Calculated properties

When FeAl (space group Pm-3m) is calculated with LDA (VWN), the density of states within about 0.4 eV of the Fermi level is 1.124 states/eV per atom, the spin polarisation near the Fermi level is -57.50 % and the largest spin moment on one atom is 0.701 μB. In the lab, FeAl (Pm-3m) shows an ordered moment of 0 μB (for Fe).
We ran GGA-PBE on the neutral lithium interstitial in α-quartz silica (space group P3_121) (27-atom cell) and found that its calculated widest gap near the Fermi level is 5.415 eV and its calculated gap between filled and empty levels is 0.000 eV. When undoped SiO2 (quartz, P3121) is measured, the band gap is 9.0 eV (approximate).
We ran r²SCAN+D3(BJ) on a neutral S-on-Se antisite (site 1 of 2) in Nb2S3Se (space group P3m1) (36-atom cell, from the pure elements) and found that its defect formation energy is -0.5 eV.
When an arsenic-on-selenium substitution (next to 2 Pt and 1 Sn) in SnPtS2Se2 (space group Pm) (1 in 8) is calculated with GGA-PBE (remark: doubtful: it includes the strain energy of another functional's geometry), the substitution energy is 0.9 eV.
We ran r²SCAN on Ca4Bi2O (space group I4/mmm) and found that its volume is 27 Å³/atom.
We ran r²SCAN on a neutral Zn vacancy (next to 1 S and 3 Se) in Zn3SSeTe (space group P3m1) (36-atom cell) (remark: doubtful: the moment doesn't fit the electron count, so bands are partly filled on this k-mesh) and found that its net spin moment of the cell is 0.750 μB and its largest spin moment on one atom is 0.080 μB.
We ran LDA on InGaMgO4 (11-20) (space group R3m) (5.0 Å film) and found that its surface energy is 1.4 J/m2.
When a two-dimensional structure of GeSb2Te4 (GST124) is calculated with r²SCAN (remark: doubtful), the electron affinity is 4.8 eV.
When W3S5Te (space group Cm) is calculated with LDA, the calculated band gap is 0.8 eV.
When CdSnMoO6 (space group P312) is calculated with GGA-PBE, the bulk modulus is 103 GPa.
We ran LDA on CoNiSi4 (100) (space group P4/nmm) (7.5 Å film) (remark: doubtful: it includes the strain energy of another functional's geometry) and found that its surface energy is 1.9 J/m2.
We ran r²SCAN on the (11-20) surface of Hg2Zn3S5 (space group R3m) (7.8 Å film) and found that its electron affinity is 4.2 eV.
We ran GGA-PBE on AuCuSn2 (space group P-6m2) (remark: doubtful) and found that its density of states within about 0.4 eV of the Fermi level is 0.302 states/eV per atom.
When a two-dimensional structure of TiZrNTe2 (space group R3m) (2 layers) is calculated with LDA (remark: doubtful), the work function is 4.7 eV.
When a neutral silicon-site vacancy (site 1 of 2) in MoSiC2 (space group P3m1) (32-atom cell, from the pure elements) is calculated with r²SCAN, the defect formation energy is 6.0 eV.
When V2WTi (110) (space group Fm-3m) (4.3 Å film) is calculated with GGA-PBEsol, the mean distance to the nearest neighbour is 2.469 Å, the distance between the film's outermost nuclei is 2.464 Å and the shortest distance between two atoms is 2.441 Å.
We ran PET-OMat-S (machine-learned potential) on RuCoPt3Al5 (space group Amm2) and found that its shear modulus (Hill average) is 59.86 GPa, its Young's modulus (Hill average) is 161.8 GPa, its highest zone-centre vibration of the computed cell is 352.3 cm⁻¹, its Poisson's ratio (Hill average) is 0.352, its longitudinal speed of sound in a polycrystal is 4.979 km/s and its transverse speed of sound in a polycrystal is 2.381 km/s.
We ran GGA-PBE on a neutral Ga-on-Bi antisite in zinc-blende GaBi (space group F-43m) (32-atom cell, Ga-rich) and found that its defect formation energy is 0.5 eV.
We ran AM05 on a neutral oxygen-site vacancy (site 1 of 2) in In2GaAlO6 (space group R3) (40-atom cell, from the pure elements) (remark: doubtful: it includes the strain energy of another functional's geometry) and found that its defect formation energy is 4.6 eV.
When Hf3TiC2N2 (space group R3m) is calculated with GGA-PBEsol, the density of states within about 0.4 eV of the Fermi level is 0.255 states/eV per atom.
We ran HSE06@PBE on Ag substituting for Si (site 1 of 2) in GeSi3O8 (space group Cmmm) (1 in 12) and found that its calculated widest gap near the Fermi level is 3.156 eV, its calculated gap between filled and empty levels is 1.686 eV, its net spin moment of the cell is 1 μB and its largest spin moment on one atom is 0.397 μB.
When YLuSi2O7 (space group C2) is calculated with r²SCAN, the calculated band gap is 5.4 eV.
When VS2 (vanadium disulfide) (space group P-3m1) is calculated with SevenNet-l3i5 (machine-learned potential) (remark: doubtful: it includes the strain energy of another functional's geometry), the energy of formation is -0.8 eV/atom.
When a neutral antimony-site vacancy (3-fold site) in Sb2STe2 (space group R3m) (35-atom cell, from the pure elements) is calculated with vdW-DF-cx (remark: doubtful: it includes the strain energy of another functional's geometry), the defect formation energy is 1.9 eV.